compound, space group, system, functional, remark, result, experiment
Ta2C, I4/mcm, on the lattice of Mn2C, rev-vdW-DF2, -, computed band gap 0.00 eV, "unstrained Ta2C (hexagonal L'3 type, P63/mmc): band gap = 0 eV (a metal, no gap)"
KZnBi, P4/nmm, -, LDA, -, enthalpy of formation -0.25 eV atom⁻¹, -
Ag₃YGa₂Se₆, I4̄, -, r²SCAN, -, enthalpy of formation -0.76 eV atom⁻¹, -
FeCo₈, I4/mmm, -2% uniaxial strain along [110], SevenNet-l3i5 (machine-learned potential), -, energy relative to the unstrained structure 1.253 meV per atom; longitudinal stress in uniaxial tension (+) or compression (−) -1.727 GPa, -
Ba₂Ag₃Se₂Te₂, I4/mmm, -, PET-MAD-S 1.6 (machine-learned potential), -, mean atomic volume 30.1 A^3/atom, -
Ti₃Co₃Al₂, R32, -, HSE06, -, enthalpy of formation -0.15 eV atom⁻¹, -
ordered Hf₀.₂₅Zr₀.₇₅Se₃, Cm, -1.5% uniaxial strain along [010], HSE06+D3, -, longest center-to-vertex distance in the Se coordination polyhedron 2.878 Å; ⟨ε_⊥⟩ 0.327 %, -
Ta₄RhNi, I422, on the lattice of Ta4RhSn, GGA-PBEsol, -, mean NN distance 2.699 Å; Ni-site bond length averaged over the 10 nearest neighbours 2.716 Å, -
Mn₃Ga, P6₃/mmc, -, rSCAN, not the ground state, mean density of states in a window of roughly ±0.2 eV centred on E_F 0.870 states/eV per atom; electron spin polarization in an energy window around E_F -16.27 %; largest local magnetic moment (spin contribution) 1.988 Bohr magnetons, "Mn3Ga (I4/mmm): ordered moment = 3 μB (powder, for Mn, neutron diffraction)"
Mg₃Cd₃S₄Se₂, P3m1, -1.5% biaxial strain in the (0001) plane, r²SCAN, -, electron effective mass m* 0.22 mₑ, -
SrBi₂O₆, P3̄1m, -, r²SCAN, -, enthalpy of formation -1.52 eV atom⁻¹, -
Ga₂Al₄P₃Sb₃, P4̄m2, -, HSE06, doubtful: it includes the strain energy of another functional's geometry, enthalpy of formation -0.38 eV atom⁻¹, -